{"formula": "Cd2HgS2Te", "sg": "P3m1", "case": "P substituting for S (next to 3 Cd and 1 Hg), 1 in 8", "xc": "DFT-HSE06", "calculated widest gap near the Fermi level [eV]": 0.518, "calculated gap between filled and empty levels [eV]": 0.000}
{"formula": "monoclinic Ge3Si3N8", "sg": "Pm", "xc": "revPBE+D3(BJ)", "calculated widest gap near the Fermi level [eV]": 3.032, "calculated gap between filled and empty levels [eV]": 3.032}
{"formula": "orthorhombic Zr2PbBaO6", "sg": "Pmm2", "case": "neutral V(O) (6-fold site), 30-atom cell, from the pure elements", "xc": "DFT-r2SCAN", "remark": "doubtful: it includes the strain energy of another functional's geometry", "formation energy [eV]": 7.0}
{"formula": "Mg2CdZn3O6", "sg": "Cm", "xc": "DFT-PBEsol", "mean distance from Mg to its 4 nearest neighbours [Å]": 1.960, "mean distance from Cd to its 4 nearest neighbours [Å]": 2.167}
{"formula": "orthorhombic SnO (stannous oxide)", "sg": "Pmn21", "case": "free-standing 2D crystal, 3 layers", "xc": "PBE+D3(BJ)", "ionization energy [eV]": 5.0, "experimental value": "SnO (P4/nmm): ionisation energy 4.65 eV (film, p-type, measured in air, photoelectron spectroscopy in air)"}
{"formula": "scheelite strontium tungstate (001) surface", "case": "11.8 Å film", "xc": "HSE06@PBE", "calculated smallest direct gap [eV]": 6.254}
{"formula": "monoclinic Hf5CPN3", "sg": "Cm", "xc": "DFT-PBE", "density of states within about 0.4 eV of the Fermi level [states/eV per atom]": 0.308, "energy of mixing from Hf5CN4 and Hf5CP4 in the I4/m structure [meV/atom]": 169.6}
{"formula": "orthorhombic ZnLi3Pt3Ge", "sg": "Pmm2", "xc": "PET-OMat-S (machine-learned potential)", "volume [Å³ per atom]": 14}
{"formula": "strontianite (strontium carbonate)", "sg": "Pnma", "case": "(010) surface plane, 10.3 Å film", "xc": "PBE+D3", "electron affinity [eV]": 2.4}
{"formula": "tetragonal barium peroxide (001) surface", "sg": "I4/mmm", "case": "3.4 Å film", "xc": "MACE-MPA-0 (machine-learned potential)", "surface energy [J/m²]": 0.5}
{"formula": "orthorhombic RuP (ruthenium monophosphide)", "sg": "Pnma", "case": "(100) surface plane, 5.5 Å film", "xc": "DFT-PBE", "density of states within about 0.2 eV of the Fermi level [states/eV per atom]": 1.076}
{"formula": "orthorhombic ZrHfN2", "sg": "Pmma", "xc": "DFT-r2SCAN", "formation energy [eV per atom]": -2.0}
{"formula": "MnCoAlSi", "sg": "F-43m", "case": "(110) surface, 5.9 Å film", "xc": "DFT-PBE", "remark": "doubtful", "work function [eV]": 4.8}
{"formula": "cubic GaV4S8 (001) surface", "case": "9.6 Å film", "xc": "WC", "magnetic moment [μB per atom]": 0.2}
{"formula": "InZr2C MAX phase (10-10) surface", "case": "14.4 Å film", "xc": "DFT-PBE", "remark": "doubtful: it includes the strain energy of another functional's geometry", "surface energy [J/m²]": 2.1}
{"formula": "trigonal ZnCdS2", "sg": "P3m1", "xc": "DFT-PBE", "calculated widest gap near the Fermi level [eV]": 1.198, "calculated gap between filled and empty levels [eV]": 1.198}
{"formula": "L11 NiCu", "sg": "R-3m", "case": "(11-20) surface, 3.7 Å film", "xc": "DFT (LDA)", "density of states within about 0.2 eV of the Fermi level [states/eV per atom]": 1.644}
{"formula": "wurtzite cadmium telluride (10-10) surface", "case": "8.1 Å film", "xc": "HSE06@PBE", "calculated band gap [eV]": 2.0, "experimental value": "CdTe (P63mc): band gap 1.47 eV (film, UV-Vis absorption)"}
{"formula": "monoclinic CdCu2GeTe4", "sg": "C2", "case": "As(Te) (site 1 of 2), under +0.75% of biaxial strain in the (110) plane, 1 in 20", "xc": "DFT-PBE", "lattice constant a [Å]": 8.628, "lattice constant b [Å]": 12.50, "lattice constant c [Å]": 6.164, "mean distance from the doped site to its 4 nearest neighbours [Å]": 2.485, "change in volume per atom [%]": -0.837}
{"formula": "cubic TeS3", "sg": "Im-3m", "xc": "DFT-PBE", "density of states within about 0.2 eV of the Fermi level [states/eV per atom]": 0.611}
{"formula": "LaNi2Ge2", "sg": "I4/mmm", "xc": "DFT-r2SCAN", "density of states within about 0.2 eV of the Fermi level [states/eV per atom]": 0.726}
{"formula": "rhombohedral Zn2Mg3O5", "sg": "R-3m", "case": "neutral V(Mg) (site 2 of 2), 40-atom cell", "xc": "DFT-r2SCAN", "net spin moment of the cell [μB]": 2, "largest spin moment on one atom [μB]": 0.286}
{"formula": "rhombohedral GaInS2", "sg": "R3m", "case": "free-standing 2D crystal, 1 layer", "xc": "revPBE+D3(BJ)", "electron effective mass [electron masses]": 0.23}
{"formula": "wurtzite boron phosphide (10-10) surface", "sg": "P63mc", "case": "11.0 Å film", "xc": "DFT-PBEsol", "electron affinity [eV]": 4.5}